GGA-PBE predicts that MgCu2Se2 (P-4m2, #115) (+0.5% [100] uniaxial strain) has a strain energy Es of 0.081 meV/atom and a uniaxial stress (+ tensile, − compressive) of 0.293 GPa.
rigid-ion Morse (force field) gives Ba2ZrSnO6 (Fm-3m, #225) a mean atomic volume of 14 Å3/atom.
GGA-PBE predicts that Cr3Si (Pm-3n) (at 8 GPa) has a mean atomic volume of 11 Å3/atom. Experiment gives Cr3Si (Pm-3n) at ambient pressure a volume of 11.81 Å³/atom (diffraction).
GGA-PBEsol predicts that calcite-type FeCO3 has a density of electronic states g(E) within roughly 0.2 eV on either side of the Fermi level of 0.890 states/eV per atom, an electron spin polarization in an energy window around EF of -100 % and a largest single-site spin moment (m_max) of 3.374 Bohr magnetons. In experiments on it, the ordered moment is 5 μB (calcite type, for Fe, neutron diffraction).
revPBE gives InVP2Cl2 (Pm, #6) a largest single-site spin moment (m_max) of 1.720 Bohr magnetons.
r²SCAN gives NbWV2Si4 (Pmm2, #25) (lattice parameters set to NbZrV2Si4 values) a density of electronic states g(E) within roughly 0.2 eV on either side of the Fermi level of 0.657 states/eV per atom.
r²SCAN predicts that Mn2FeCo (Pmm2, #25) (+2% [001] uniaxial strain, lateral dimensions fixed) (remark: doubtful) has a density of electronic states g(E) within roughly 0.2 eV on either side of the Fermi level of 1.115 states/eV per atom and an average electron speed at the Fermi level of 2.774 10⁵ m/s.
r²SCAN predicts that PtPd (Pm-3m) has a mean atomic volume of 15 Å3/atom.
PET-MAD-S 1.6 (machine-learned potential) gives delafossite CuInO2 (R-3m) a bulk modulus of 134 GPa.
GGA-PBEsol predicts that cinnabar HgTe has a calculated minimum vertical band gap of 0.559 eV. Experimentally, HgTe (F-43m) has a band gap of 0.0 eV (300 K).
WC predicts that Sn6O (P-31c, #163) (remark: doubtful: it includes the strain energy of another functional's geometry) has a ΔEf of -0.2 eV/atom.
rev-vdW-DF2 gives HfSn3S3Se5 (P3m1, #156) a density of 5.726 g/cc, a mean nearest-neighbour (NN) spacing of 2.658 Å, a unit-cell parameter a of 3.768 Å, a lattice parameter c of 24.18 Å and a mean distance between the hafnium site and the 6 closest atoms of 2.629 Å.
GGA-PBEsol predicts that LiBO2 (P21/c) has a d_min(O–first shell) of 1.332 Å and a maximum first-shell O–neighbour separation r_max of 1.412 Å.
GGA-PBEsol predicts that Mg2GeSiO6 (R3, #146) ((0001)-plane biaxial strain: -3.6%, cell clamped out of plane) has a calculated minimum vertical band gap of 5.561 eV.
optB88-vdW predicts that HfTi3O8 (P-42m, #111) has a hole effective mass (harmonic mean over directions) of 1.575 m0.
HSE06@PBE predicts that KGaSiO4 (P6_3, #173) has a calculated band gap Eg of 5.8 eV.